Computed values

According to DFT-PBEsol, MgGa (C2/m) has a volume of 18.9 Å³/atom. Experimentally, MgGa (I41/a) has a volume of 19.16 Å³/atom (diffraction).

According to DFT-PBEsol, Tl2NaSbO4 (I-4) (remark: without LO-TO splitting) has a highest zone-center phonon frequency of 702 cm-1.

At the PBEsol+DMFT level, YFeIrSi2 (I-4m2) shows a largest lasting moment of a d shell in the paramagnet of 0.233 μB, a largest instantaneous moment of a d shell of 1.693 μB and a mass enhancement of the quasiparticles of 1.234.

At the DFT (LDA) level, HfV2SnS8 (P2/m) (on the lattice of TiV2SnS8) shows a density of states within about 0.4 eV of the Fermi level of 0.541 states/eV per atom, a spin polarisation near the Fermi level of 53.91 % and a largest spin moment on one atom of 1.006 μB.

At the DFT-PBEsol level, Sr3LaRuZnO8 (Amm2) (-1.6% biaxial strain in the (100) plane) shows a volume of 13.4 Å³/atom.

According to HSE06+D3(BJ), C8H6N2O2Se4 (P-1) (remark: doubtful: it includes the strain energy of another functional's geometry) has a formation energy of -0.06 eV/atom.

At the DFT (r2SCAN) level, Zr2MoGe2Si4 (C2) (at 6 GPa) shows a density of states within about 0.2 eV of the Fermi level of 0.234 states/eV per atom.

At the DFT (r2SCAN) level, Ta6MoW4Co (Imm2) shows a lattice constant a of 4.529 Å, a lattice constant b of 6.394 Å, a lattice constant c of 13.57 Å, a density of 16.70 g/cm³ and a mean distance to the nearest neighbour of 2.756 Å.

At the DFT-PBEsol level, Ce2CoNiN (P4/mmm) (remark: without LO-TO splitting) shows a highest zone-center phonon frequency of 834 cm-1.

At the HISS level, VNi (P4/mmm) shows a calculated band gap of 0.00 eV.

According to hybrid DFT (HSE06), La2NiVO6 (R-3) (remark: not the ground state) has a formation energy of -2.95 eV/atom.

According to MACE-MPA-0 (machine-learned potential), Sr3Ru2O7 (I4/mmm) has a volume of 13.5 Å³/atom. As measured, it has a volume of 12.96 Å³/atom (diffraction).

According to DFT (r2SCAN), Zn3Hg5Se4Te4 (Cm) has a volume of 29.8 Å³/atom.

At the GFN1-xTB (tight binding) level, InB6As7 (R3) shows an elastic constant C13 of 62.57 GPa, an elastic constant C33 of 286.5 GPa, an elastic constant C44 of 78.69 GPa, a Poisson's ratio (Hill average) of 0.221, a Vickers hardness (empirical estimate) of 13.44 GPa and a longitudinal speed of sound in a polycrystal of 6.555 km/s.

At the HSE12s level, dicobalt boride (I4/mcm) (at 7.5 GPa) (remark: doubtful: it relaxed to a cell whose proportions differ from the given one's by over 8%) shows a calculated band gap of 0.00 eV. Measurements on Co2B (I4/mcm) at ambient pressure find a band gap of 0 eV (a metal, no gap).

According to hybrid DFT (HSE06), Si4Ge7C5 (Pm) has a density of states within about 0.4 eV of the Fermi level of 0.160 states/eV per atom.

According to MACE-MPA-0 (machine-learned potential), Zr4Mn2Ir4NiPtAl4 (I-42m) (remark: without LO-TO splitting) has a highest zone-center phonon frequency of 306 cm-1.

At the DFT-PBEsol level, Hg2AlBi5 (Cm) (on the lattice of Hg2InBi5) shows a mean distance to the nearest neighbour of 2.990 Å and a mean distance from the Al site to its 8 nearest neighbours of 3.201 Å.

At the DFT-PBEsol level, AgAu4Sn (F-43m) shows a density of 14.66 g/cm³, a mean distance to the nearest neighbour of 2.881 Å, a lattice constant a of 7.717 Å and a mean distance from the Au site to its 6 nearest neighbours of 2.729 Å.

At the DFT (LDA) level, Ti4NbGa3 (I4/mmm) shows a reflectance at 589 nm of 56.77 %, a refractive index at 589 nm of 3.861, an extinction coefficient at 589 nm of 3.478, a refractive index at 193 nm of 1.272 and an extinction coefficient at 193 nm of 2.413.

According to hybrid DFT (HSE06), AlGa3N4 (Amm2) (on the lattice of AlIn3N4) has a mean distance to the nearest neighbour of 2.061 Å and a mean distance from the Ga site to its 4 nearest neighbours of 2.104 Å.

At the LAK level, HgGaC4N4S4 (I-4) shows a density of states within about 0.4 eV of the Fermi level of 0.194 states/eV per atom.

According to GLLB-SC, strontium zirconium selenide (Pnma) has a hole mass (harmonic mean over directions) of 0.417 m_e.

At the DD-r²SCANH level, tetradymite-type Bi2Te2Se (R-3m) (-1.5% uniaxial strain along [1-100]) shows a calculated smallest direct gap of 0.701 eV. When unstrained Bi2Te2Se (kawazulite, rhombohedral tetradymite-type, R-3m) is measured, the band gap is 0.3 eV (single crystal, 295 K, infrared reflectance with Kramers-Kronig analysis).

According to rVV10, BaBi4O6Br2 (I4/mmm) has a volume of 20.5 Å³/atom.

At the rVV10 level, In2Sb4N3P3 (P3m1) shows a formation energy of 0.34 eV/atom.

At the DFT-PBEsol level, Sc6Zn4CdSi (Cmmm) shows a formation energy of -0.43 eV/atom.

According to SevenNet-l3i5+D3(BJ) (machine-learned potential), LaSrO2Br (I4mm) (remark: without LO-TO splitting) has a highest zone-center phonon frequency of 424 cm-1.

At the DFT (r2SCAN) level, Fe3MnPtNi7 (Pmmm) shows a bulk modulus of 196 GPa.

At the r²SCAN+D3(BJ) level, C6H4BCl3N2Te (C2/m) (remark: doubtful) shows a hole mass (harmonic mean over directions) of 1.621 m_e.

According to r²SCAN+D3(BJ), Ti2Br3ClI2 (Pm) has a volume of 30.5 Å³/atom.

At the MACE-MPA-0 (machine-learned potential) level, Ba2SnZr3O9 (P4/mmm) shows a bulk modulus of 156 GPa.